Simulation summary

## inverse spinel dimagnesium titanate (Imma, orthorhombic)
HSE06 hybrid DFT results
calculated direct band gap: 4.40 eV

## SrGeO3 (P-1)
HSE06 hybrid DFT results
calculated direct band gap: 5.25 eV
measured: SrGeO3 (cubic perovskite, Pm-3m): smallest direct gap 3.5 eV

## cubic Ca6MnO8 (Fm-3m, cubic)
HSE06 hybrid DFT results
calculated direct band gap: 3.87 eV

## BaGeTeO6 (P312)
HSE06 hybrid DFT results
calculated direct band gap: 5.25 eV

## CuPt-ordered InGaP2
HSE06 hybrid DFT results
calculated direct band gap: 1.49 eV
measured: band gap 1.8 eV (spontaneously ordered sample, approximate value)

## fergusonite lutetium orthoniobate (C2/c, monoclinic)
HSE06 hybrid DFT results
calculated direct band gap: 5.42 eV
calculated E_gap with SO coupling: 5.30 eV
density ρ: 7.73 g/cm3
energy above the convex hull of competing phases: -90 meV atom⁻¹

## Na2Pb3S4 (C2/m)
HSE06 hybrid DFT results
calculated direct band gap: 2.13 eV
calculated E_gap with SO coupling: 1.78 eV

## tetragonal CuAlGeTe4 (I-4, tetragonal)
HSE06+D3 results
calculated direct band gap: 1.49 eV
calculated E_gap with SO coupling: 0.45 eV
density ρ: 5.77 g/cm3
energy above the convex hull of competing phases: 7 meV atom⁻¹

## MoSb2O6 (P-1)
HSE06 hybrid DFT results
calculated direct band gap: 2.40 eV

## orthorhombic LaCd3As3 (Ama2, orthorhombic)
HSE06 hybrid DFT results
calculated direct band gap: 0.95 eV

## rhombohedral BiAs3Te6 (R3m, rhombohedral)
HSE06+D3 results
calculated direct band gap: 0.41 eV
density ρ: 7.25 g/cm3
energy above the convex hull of competing phases: 24 meV atom⁻¹

## tetragonal potassium tellurate(VI) (I4/mmm, tetragonal)
HSE06 hybrid DFT results
calculated direct band gap: 3.80 eV